Calculated properties

SnPb3Se4 (Pm-3m) by MACE-MPA-0 (machine-learned potential) => atomic volume 29.6 Å³/atom
Cd3HgTe4 (Pm, no. 6), +3% axial strain in the [010] direction by HSE06@PBE => calculated direct band gap 0.782 eV; vs experiment: Cd0.75Hg0.25Te (alloy, F-43m): optical gap = 1.15 eV (film, electrodeposited as x = 0.72, annealed at 300 C with Hg loss, optical absorption)
gallium monosulfide (I4/mcm, no. 140) by DFT (LDA) => heat of formation -0.55 eV/atom; vs experiment: GaS (P63/mmc): formation enthalpy = -194.1 kJ/mol (298 K)
Sn2Ge3Si3 (Pm, no. 6) by SevenNet-0 (machine-learned potential) (remark: without LO-TO splitting) => highest optical phonon frequency at Γ 337 cm^-1
HfZrTi2Se8 (Pmm2, no. 25), (001) in-plane biaxial strain of +2% by DFT-PBEsol => E_strained − E_unstrained 10.68 meV/atom, mean biaxial stress (tension positive) 3.565 GPa
Pt2Pd3Ge2V3 (P3m1, no. 156) by MS2 => total magnetic moment per atom 0.67 μ_B/atom
BAlN2 (P3m1) by PBEsol0 => calculated E_g 6.19 eV
ScLa2InO6 (R3, no. 146) by MACE-MPA-0 (machine-learned potential) (remark: without LO-TO splitting) => highest optical phonon frequency at Γ 602 cm^-1
Pb3C2Ge (P3m1, no. 156) by DFT-PBE => density of states N(E) averaged over approximately E_F ± 0.4 eV 0.237 states/eV per atom
Ca2AlTaO6 (I4/m), -2% uniaxial strain along [100] by DFT (LDA) => calculated direct band gap 3.999 eV
MnFePtCo (Pmmm), -0.5% biaxial strain in the (100) plane by PET-OMat-S (machine-learned potential) => atomic volume 11.5 Å³/atom
Cs2RbNi2F7 (I4/mmm, no. 139) by PBE+U => unit cell dimension a 4.204 Å, c-axis lattice parameter 23.15 Å
ZrSn3S8 (R-3m, no. 166), (0001) in-plane biaxial strain of -0.75% by DFT-PBE => calculated E_g 0.61 eV
Sr2GaAl2Ge (Pmm2, no. 25), (100) in-plane biaxial strain of +0.75% by DFT-PBE => calculated E_g 0.00 eV
boron nitride (F-43m, no. 216), +1.5% axial strain in the [111] direction by PBE+D4 => E_strained − E_unstrained 3.809 meV/atom, applied uniaxial stress (σ > 0 for tension) 14.12 GPa
gallium(III) phosphide, +2% axial strain in the [110] direction by DFT-PBEsol => atomic volume 20.4 Å³/atom; vs experiment: unstrained GaP (F-43m): volume = 20.24 Å³/atom (diffraction)
CoPdSi2 (Pmc21, no. 26) by DFT (LDA) => density of states N(E) averaged over approximately E_F ± 0.2 eV 0.285 states/eV per atom
BaPd2CSe (P4mm), +2% biaxial strain in the (100) plane by DFT-PBEsol => c-axis lattice parameter 6.433 Å, calculated density 7.617 g/cm³, average nearest-neighbour interatomic distance 2.462 Å, shortest bond length from Ba to its first coordination sphere 3.214 Å, distance from barium to the furthest atom in its first coordination sphere 3.402 Å, lattice strain perpendicular to the (100) planes -1.851 %
RhIrO4 (Cmmm), at 12 GPa by PET-OMAD-S (machine-learned potential) (remark: without LO-TO splitting) => highest optical phonon frequency at Γ 804 cm^-1
GeHfO3 (Pm-3m, no. 221) by SevenNet-0 (machine-learned potential) => heat of formation -2.17 eV/atom
Pb2CdI6 (P3m1, no. 156) by SevenNet-l3i5+D3(BJ) (machine-learned potential) => heat of formation -0.89 eV/atom
Al2AsSb (R3m), +2% biaxial strain in the (11-20) plane, other dimensions held by DFT-PBE => lowest optical-branch frequency at the BZ center (negative for an imaginary mode) 63.09 cm^-1
Ga4PAsSb2 (I-4, no. 82) by DFT (LDA) => polycrystalline transverse sound velocity 2.747 km/s, Debye temperature (elastic) 314.6 K
YZrFe4 (F-43m, no. 216) by DFT-r2SCAN => total magnetic moment per atom 1.13 μ_B/atom